Calculations on Cd2SSe (Pm, No. 6) with BLYP yield a cell volume per atom of 29.6 A^3/atom.

Calculations on YSc2In3N6 (Cm) with PET-OMat-S (machine-learned potential) yield a cell volume per atom of 12.8 A^3/atom.

With r2SCAN meta-GGA, we obtain for PbSb2O6-type SrSb2O6 a cell volume per atom of 14.6 A^3/atom. As measured, it has a volume of 14.35 Å³/atom (294 K, diffraction).

Calculations on orthorhombic MnNiGe (Pnma, No. 62) with PET-OMat-S (machine-learned potential) yield a cell volume per atom of 13.0 A^3/atom.

With DFT (PBEsol), we obtain for In2PSb (R3m) a cell volume per atom of 29.9 A^3/atom.

Calculations on Mn2CoAu (P4/mmm) with CHGNet 0.3.0 (machine-learned potential) (remark: not the ground state) yield a cell volume per atom of 14.1 A^3/atom.

With PBEsol+D3(BJ), we obtain for GaAlNP (R3m) (at 10 GPa) a cell volume per atom of 13.8 A^3/atom.

With DFT-LDA, we obtain for PbAlGeH (P3m1, No. 156) (uniaxial [0001] strain of +1.5%) a cell volume per atom of 17.9 A^3/atom.

Calculations on AlVC2 (R3m) with DFT (PBE) yield a cell volume per atom of 11.9 A^3/atom.

Calculations on Cd5S2SeTe2 (R3m) with DFT-LDA yield a cell volume per atom of 28.2 A^3/atom.

Calculations on TiHf (Pmm2, No. 25) with DFT (PBEsol) yield a cell volume per atom of 19.1 A^3/atom.

With DFT (PBEsol), we obtain for Y2GeSiO7 (Cm, No. 8) (uniaxial [001] strain of -1%) a cell volume per atom of 13.4 A^3/atom.

Calculations on Ti4FeS8 (C2/m, No. 12) with DFT (PBEsol) yield a cell volume per atom of 16.0 A^3/atom. Measurements on it find a volume of 17.82 Å³/atom (diffraction).

With DFT (PBEsol), we obtain for kutnohorite CaMnC2O6 a cell volume per atom of 11.1 A^3/atom.

With PBE+D3(BJ), we obtain for PI3 (R-3) a cell volume per atom of 36.1 A^3/atom.

Calculations on CdZnO2 (P3m1, No. 156) (at 5 GPa) with DFT (PBEsol) yield a cell volume per atom of 13.3 A^3/atom.

With DFT (PBEsol), we obtain for Sn3SSe2 (Immm) a cell volume per atom of 25.5 A^3/atom.

With GFN1-xTB (tight binding), we obtain for Si3Ge2Sn (Imm2, No. 44) a cell volume per atom of 24.2 A^3/atom.

Calculations on SnZrO3 (Pm-3m, No. 221) with DFT (PBEsol) yield a cell volume per atom of 14.1 A^3/atom.

With r2SCAN meta-GGA, we obtain for Ru4Pt (P-3m1, No. 164) (-2% equibiaxial strain in (0001)) a cell volume per atom of 13.6 A^3/atom.

Calculations on Ni3Fe (R-3m, No. 166) (+1.5% equibiaxial strain in (0001)) with EAM (force field) yield a cell volume per atom of 11.0 A^3/atom. When unstrained Ni3Fe (Pm-3m) is measured, the volume is 11.14 Å³/atom (diffraction).

Calculations on V2WMoS8 (Pmm2, No. 25) with PBE+D3(BJ) yield a cell volume per atom of 16.8 A^3/atom.

With PET-OMat-S (machine-learned potential), we obtain for MgY2Se4 (P-6m2) a cell volume per atom of 32.5 A^3/atom.

Calculations on LaScY2O6 (P3m1, No. 156) with SevenNet-l3i5 (machine-learned potential) yield a cell volume per atom of 13.9 A^3/atom.

With optB88-vdW, we obtain for WMoSi4 (Cmme, No. 67) (+2% equibiaxial strain in (010)) a cell volume per atom of 14.3 A^3/atom.

Calculations on Li2CoTiO4 (C2/m, No. 12) with DFT (PBE) yield a cell volume per atom of 9.2 A^3/atom.

With DFT (PBE), we obtain for CsSrF3 (Pm-3m) a cell volume per atom of 22.6 A^3/atom.

Calculations on TlAu7O4 (C2/m, No. 12) with r2SCAN meta-GGA yield a cell volume per atom of 19.0 A^3/atom.

With DFT (PBE), we obtain for Ge8Si7C (Cm) (at 6 GPa) a cell volume per atom of 19.2 A^3/atom.

With rev-vdW-DF2, we obtain for Sn4Si4C5Ge3 (P3m1, No. 156) (+0.75% equibiaxial strain in (10-10)) a cell volume per atom of 17.6 A^3/atom.

With GFN1-xTB (tight binding), we obtain for GeSi3 (P3m1) a cell volume per atom of 22.6 A^3/atom.

Calculations on Cu2CdSiSe4 (I-4, No. 82) (uniaxial [001] strain of +1%) with PET-MAD-S 1.6 (machine-learned potential) yield a cell volume per atom of 22.6 A^3/atom.